First-principles data

[r2SCAN] Sc2O3 [R-3c, no. 167]: phonon thermal conductivity κph in the direction where it is highest, from the Boltzmann equation with r2SCAN at 300 K = 15.54 W/m·K
[HSE06] Cd3MnTe4 [Pmm2, no. 25]: calculated minimum direct band gap = 1.91 eV, bandgap calculated with spin–orbit coupling (SOC) = 1.70 eV, calculated density = 5.41 g/cm^3, E_hull (compound itself excluded from the hull) = 2 meV/atom
[G0W0 from r2SCAN] Ga2GeTe [I-42d], start: r²SCAN: smallest vertical quasi-particle gap at the G₀W₀ level with an r²SCAN reference = 1.06 eV, minimum direct gap minus fundamental gap from G0W0 on top of r2SCAN = 0.00 eV
[r2SCAN] Sr3Ga2As4 [C2/c], gap: own, wavelength: 1550, thickness: 500: calculated optical absorption edge minus bandgap = 0.46 eV, calculated Kane energy at the minimum direct band gap = 0.42 eV, refractive index at 1550 nm = 3.02, birefringence (λ = 1550 nm) = 0.187
[r2SCAN] BaB2S4 [Cc, no. 9]: calculated band gap Eg = 3.03 eV
[r2SCAN] δ-Ni3Sb: shear elastic modulus = 58 GPa, Young modulus = 158 GPa
[Eliashberg theory (on r2SCAN's linear response, with PBEsol's spin-orbit correction)] Nb3W [Fm-3m]: clean-limit coherence length (r2SCAN, with any SOC correction) = 90 nm, λep⟨(ħω)²⟩ in r²SCAN, including any correction for spin–orbit coupling = 260 meV², logarithmic moment ω_log of the Eliashberg spectral function at the r2SCAN level, after any spin-orbit correction = 14.6 meV
[G0W0 from r2SCAN (with r2SCAN's spin-orbit coupling added)] Mg2CdTeSe2 [Cmc21, no. 36]: calculated smallest direct gap from G0W0 with spin-orbit coupling = 3.28 eV, calculated Eg,dir − Eg (G0W0+SOC) = 0.00 eV
[r2SCAN] Lu2Ru2O7 [Fd-3m]: calculated density = 8.69 g/cm^3, E_hull (compound itself excluded from the hull) = -16 meV/atom, cohesive energy Ec = 6.16 eV atom⁻¹
[r2SCAN+rVV10] Pr2MoB2O9 [P-1, no. 2]: shear elastic modulus = 38 GPa, Young modulus = 101 GPa
[HSE06] YInO3 [R-3, no. 148]: κL along a at 300 K (HSE06, BTE) = 11.07 W/m·K, κ_lat along the b axis at 300 K from the phonon Boltzmann equation in HSE06 = 11.07 W/m·K, c-axis lattice thermal conductivity at 300 K from the Boltzmann transport equation with HSE06 = 10.32 W/m·K, thermal-conductivity-weighted median phonon mean free path at 300 K from HSE06 BTE calculations = 75.3 nm, HSE06-BTE average κ_lat at 300 K with no isotope scattering = 10.83 W/m·K, relative weight of the four-phonon channel in the scattering of phonons that carry heat, from HSE06-based Boltzmann transport at 300 K = 3.7 %
[r2SCAN] Hf2Ni2P3 [C2/m, no. 12], (10-1)-oriented surface, no spin: WF = 4.40 eV
[HSE06] CdBr [C2/m, no. 12]: magnetic moment = 0.00 μB/atom
[PBEsol, with HSE06's band energies] GaAs: μ_amb = 907 cm2/V·s
[r2SCAN+rVV10] Sb5Se5S2 [P-3m1, no. 164]: calculated band gap Eg = 0.00 eV
[r2SCAN+rVV10] Cu2BeSnSe4 [I-4, no. 82]: bulk modulus B0 = 71 GPa
[r2SCAN, for one domain at 0 K] Bi24V2O41 [P222, no. 16]: magnitude of d33 along [001] = 0.0 pC/N
[derived from AMSET without the carriers' screening of phonons (r2SCAN's bands fitted to HSE06's, with spin-orbit coupling), and from the phonons' Boltzmann equation (r2SCAN+rVV10)] BaTe3 [P-421m, no. 113]: maximum p-type thermoelectric figure of merit at 600 K (κL scaled from 300 K) = 1.168
[r2SCAN] zinc blende ZnPo: ΔHf = -0.32 eV atom⁻¹
[r2SCAN] CaZrO3 [R3c, no. 161]: average volume per atom = 13.2 Å³ per atom; vs measured: CaZrO3 (Pm-3m): volume 12.99 Å³/atom (diffraction)
[r2SCAN+U] CaLaCoNbO6 [Pc, no. 7]: ΔHf = -3.05 eV atom⁻¹
[r2SCAN+rVV10] GeSb2O5 [Pnma, no. 62]: ΔHf = -1.49 eV atom⁻¹
[r2SCAN, with independent particles] Ti6InBi [Pm-3, no. 200]: film extinction coefficient at 365 nm = 2.60, n_film(365 nm) = 2.29
[the Bethe-Salpeter equation for an X-ray absorption spectrum (on r2SCAN's bands)] RbSO2F [P21/m, no. 11]: BSE absorption cross-section at the first F K-edge peak = 2.09 Mb